First-principles data

When SrMgZn2Ge2 (space group P-3m1) is calculated with DFT (r2SCAN), the lattice constant a is 4.272 Å, the unit-cell edge length c is 7.894 Å, the D_calc is 5.164 g/cc, the average nearest-neighbor distance is 2.682 Å and the closest atom–atom distance is 2.491 Å. When Mo5Ag2 (space group #139) is calculated with DFT (r2SCAN), the lattice constant a is 3.158 Å and the unit-cell edge length c is 22.74 Å. When Sc2Pd2Ga (space group Immm) is calculated with DFT (r2SCAN), the lattice constant a is 4.289 Å, the lattice parameter b is 5.473 Å, the unit-cell edge length c is 7.702 Å, the D_calc is 6.842 g/cc, the average nearest-neighbor distance is 2.636 Å and the closest atom–atom distance is 2.580 Å. We ran DFT (r2SCAN) on Br substituting for Se (site 3 of 3) in MgCd3Se3Te (space group P3m1) (1 in 12) and found that its lattice constant a is 4.423 Å, its unit-cell edge length c is 14.37 Å, its mean dopant–neighbour distance over the 4 closest atoms is 2.909 Å and its lattice volume change on a per-atom basis is 1.988 %. When CuAu-ordered CuInS2 (space group P-4m2) is calculated with DFT (r2SCAN), the lattice constant a is 3.932 Å and the unit-cell edge length c is 5.489 Å. Experimentally, it has a = 3.932, c = 5.498 Å (single crystal, single-crystal X-ray diffraction). When Cd-site In (In_{Cd}) (site 1 of 3) in MgCd3SSe3 (space group #6) (dopant: In, 8.33%) is calculated with DFT (r2SCAN), the lattice constant a is 6.990 Å, the lattice parameter b is 4.283 Å, the unit-cell edge length c is 7.384 Å, the mean dopant–neighbour distance over the 4 closest atoms is 2.656 Å and the lattice volume change on a per-atom basis is 1.220 %. When Bi substituting for Sb (site 2 of 3) in Co4AsSb3 (space group Pmm2) (1 in 12) is calculated with DFT (r2SCAN), the lattice constant a is 3.777 Å, the lattice parameter b is 5.138 Å, the unit-cell edge length c is 6.556 Å, the mean dopant–neighbour distance over the 6 closest atoms is 2.613 Å and the lattice volume change on a per-atom basis is 0.766 %. We ran DFT-PBEsol on Fe6CoPd (space group #166) and found that its lattice constant a is 4.044 Å and its unit-cell edge length c is 19.87 Å. We ran DFT (r2SCAN) on Al-site Be (Be_{Al}) in WAl12 (space group #204) (dopant: Be, 8.33%) and found that its lattice constant a is 7.484 Å, its mean dopant–neighbour distance over the 11 closest atoms is 2.746 Å and its lattice volume change on a per-atom basis is -2.164 %. We ran DFT (r2SCAN) on N-site O (O_{N}) in Ga4N2PAs (space group #25) (dopant: O, 25%) and found that its lattice constant a is 3.613 Å, its lattice parameter b is 7.224 Å, its unit-cell edge length c is 4.957 Å, its mean dopant–neighbour distance over the 4 closest atoms is 2.137 Å and its lattice volume change on a per-atom basis is 1.504 %. We ran DFT (r2SCAN) on TiPtAl2 (space group #123) and found that its lattice constant a is 2.919 Å, its unit-cell edge length c is 7.148 Å, its D_calc is 8.096 g/cc, its average nearest-neighbor distance is 2.687 Å and its avg. distance from Pt to its 12 NNs is 2.734 Å. When Si-site Ge (Ge_{Si}) in SrAgSi (space group #194) (substituted fraction x = 1/8) is calculated with DFT (r2SCAN), the lattice constant a is 4.346 Å, the unit-cell edge length c is 9.305 Å, the mean dopant–neighbour distance over the 3 closest atoms is 2.566 Å and the lattice volume change on a per-atom basis is 0.407 %.